compound, space group, measured, method, cell volume per atom [Å³/atom]
W₃S₅Te, Cm, -, PBE+D3(BJ), 18.6
GaAl₂, Immm, -, PET-OMAD-S (machine-learned potential), 16.5
ilmenite-type lithium metaniobate, -, volume 11.26 Å³/atom (diffraction), PW91, 11.5
ZnTe (zinc telluride), -, volume 28.22 Å³/atom (diffraction), revPBE+D3(BJ), 27.5
TiW₂VO₈, Cm, -, PET-OMat-S (machine-learned potential), 13.5
ordered Ta₂.₅Nb₀.₅B₂, P4/m, -, PBE, 12.7
ordered Sn₁.₅Ge₀.₅SiN₄, Pm, -, MACE-MPA-0+D3(BJ) (machine-learned potential), 13.7
ordered InSb₀.₅P₀.₅, P4̄m2, -, PBE, 31.2
B20 nickel monosilicide, -, NiSi (Pnma): volume 12.09 Å³/atom (diffraction), r²SCAN, 11.1
RbF (rubidium fluoride), Fm3̄m, volume 22.43 Å³/atom (diffraction), LDA, 20.4
AlBP₂, P4̄m2, -, PBE, 16.0
Cu₃SbSe₄, Fmm2, Cu3SbSe4 (I-42m): volume 22.59 Å³/atom (diffraction), PBE, 24.3
Sc₂O₂Se, I4/mmm, -, PBEsol, 14.4
ordered Hf₀.₇₅Zr₀.₂₅O₂, P4̄2m, -, MACE-MPA-0 (machine-learned potential), 11.4
brookite titanium(IV) oxide, -, volume 10.72 Å³/atom (diffraction), PBE, 11.0
Na3Cl2Br, I4/mmm, -, r²SCAN, 23.3